{"formula": "Al₃BN₃P", "sg": "P3m1", "xc": "GGA-PBEsol", "mean atomic volume [Å^3/atom]": 11}
{"formula": "LaTeI", "sg": "P4/nmm", "xc": "GGA-PBEsol", "mean atomic volume [Å^3/atom]": 33}
{"formula": "Nd3InN", "sg": "Pm-3m", "xc": "GGA-PBEsol", "mean atomic volume [Å^3/atom]": 23, "measured": "volume = 24.70 Å³/atom (diffraction)"}
{"formula": "CaPt₃Si", "sg": "I4mm", "xc": "HISS", "mean atomic volume [Å^3/atom]": 18}
{"formula": "Ti₂ZnIn", "sg": "P4/mmm", "xc": "r²SCAN", "mean atomic volume [Å^3/atom]": 17}
{"formula": "ordered Mg₀.₅Zn₀.₅O", "sg": "I4₁/amd", "xc": "r²SCAN", "mean atomic volume [Å^3/atom]": 10}
{"formula": "VPb₂Cl₆", "sg": "C2/m", "xc": "r²SCAN+rVV10", "mean atomic volume [Å^3/atom]": 25}
{"formula": "CaLaSe₂", "sg": "P4/mmm", "xc": "DFT-LDA", "mean atomic volume [Å^3/atom]": 26}
{"formula": "RhAl₂In", "sg": "I4̄m2", "xc": "HISS", "mean atomic volume [Å^3/atom]": 16}
{"formula": "Ta₄Mo₃", "sg": "P6/mmm", "xc": "DFT-LDA", "mean atomic volume [Å^3/atom]": 17}
{"formula": "Ga4PAsSb2", "sg": "Amm2", "xc": "GGA-PBEsol", "mean atomic volume [Å^3/atom]": 25}
{"formula": "V₄CrFe₃", "sg": "C2", "xc": "r²SCAN", "mean atomic volume [Å^3/atom]": 12}